Computed values

ScIn2YO6 (P1, no. 1)
functional: M08-HX
calculated band gap: 6.95 eV

SnGaMn (I4mm, no. 107), +1.5% biaxial strain parallel to (001), zero out-of-plane strain
functional: HSE06
calculated band gap: 0.00 eV

copper cadmium germanium selenide (Cu2CdGeSe4) (I-42m, no. 121), at the lattice parameters of Cu2CdSnSe4
functional: PBEsol
calculated band gap: 0.00 eV
experiment: unstrained Cu2CdGeSe4 (I-42m): band gap = 1.14 eV (powder, external quantum efficiency edge)

Hg2AgAlS4 (I-42m)
functional: PBEsol
calculated band gap: 0.49 eV

KGaSn (P63/mmc)
functional: HSE12s
calculated band gap: 0.53 eV

cubic perovskite BaMoO3 (Pm-3m), -1% uniaxial strain along [111]
functional: PBEsol+DMFT
calculated band gap: 0.00 eV

Sn2WZrSe3S5 (P1, no. 1)
functional: HSE06
calculated band gap: 0.00 eV

Ru3Mo5 (P4/mmm, no. 123), at the lattice parameters of Ta5Ru3
functional: HSE06
calculated band gap: 0.00 eV

ordered Sc0.5In0.25Al0.25N (Pm, no. 6)
functional: LDA
calculated band gap: 1.91 eV

AgMgF4 (P21/c, no. 14)
functional: HSE06
calculated band gap: 0.00 eV

gallium nitride (GaN) (P42/mnm, no. 136)
functional: TASK
calculated band gap: 3.04 eV
experiment: GaN (P63mc): band gap = 3.34 eV

ordered Ge0.5Si0.5C (P-4m2, no. 115), +2.4% equibiaxial strain in (001)
functional: PBE0
calculated band gap: 3.37 eV

Rh3Zn2Sb (P-3m1), +1% uniaxial strain along [11-20]
functional: PBEsol
calculated band gap: 0.00 eV

BiCaO2Cl (Cmcm, no. 63)
functional: r2SCAN
calculated band gap: 3.94 eV

thortveitite (Sc2Si2O7) (C2/m), -0.5% uniaxial strain along [001]
functional: PBEsol
calculated band gap: 4.43 eV

SiSn (P-6m2), -2% biaxial strain in the (0001) plane
functional: SCAN
calculated band gap: 0.24 eV

ZnSr2O3 (Immm, no. 71)
functional: r2SCAN+rVV10
calculated band gap: 1.41 eV

aluminum sulfide (Al2S3) (I41md, no. 109)
functional: TASK
calculated band gap: 4.56 eV
experiment: Al2S3 (α, P61): band gap = 4.1 eV (300 K)

GaCaSrSbO6 (I-4, no. 82)
functional: r2SCAN
calculated band gap: 2.68 eV

RhAu2Sc3 (P4/mmm, no. 123)
functional: HSE06
calculated band gap: 0.00 eV

Sr2AgLiAs2 (P-4m2, no. 115)
functional: AM05
remark: doubtful: the gap is so narrow that the bands may be crossed or inverted
calculated band gap: 0.08 eV

SrB2SiS6 (P1, no. 1)
functional: WC
calculated band gap: 2.64 eV

NaCl-type sodium bromide
functional: HSE06@PBE
calculated band gap: 5.31 eV
experiment: band gap = 7.5 eV (rock-salt, approximate)

AlGa2N3 (I-4m2, no. 119)
functional: HSE06
calculated band gap: 3.76 eV
experiment: AlGa2N3 (alloy, P63mc): band gap = 4.09 eV (film, photoluminescence peak)

ordered Mg0.5Zn0.5Se (R3m, no. 160), -3.6% equibiaxial strain in (0001)
functional: GW (G₀W₀@PBE)
calculated band gap: 2.96 eV

PdNiCuSi (I-4m2)
functional: HSE12
calculated band gap: 0.00 eV

NaAgPo (P4/nmm)
functional: LDA (VWN)
calculated band gap: 0.00 eV

CsAuZrF6 (C2), on the lattice of CsInZrF6
functional: HSE06
calculated band gap: 3.65 eV

ordered Cd0.5Hg0.25Zn0.25Te0.5Se0.25S0.25 (Pmm2, no. 25)
functional: HSE06
calculated band gap: 0.95 eV

Ti2HfSiO8 (Cmm2, no. 35), P = 1.5 GPa
functional: HSE06
calculated band gap: 3.42 eV

RbGeAs (P3m1, no. 156), at the lattice parameters of KGeAs
functional: WC
calculated band gap: 0.29 eV

orthorhombic barium indate, +2.4% [100] uniaxial strain, lateral dimensions fixed
functional: PBEsol
calculated band gap: 0.89 eV
experiment: Ba2In2O5 (Ima2): optical gap = 2.94 eV (at an unstated temperature, by diffuse reflectance spectroscopy, on a polycrystal)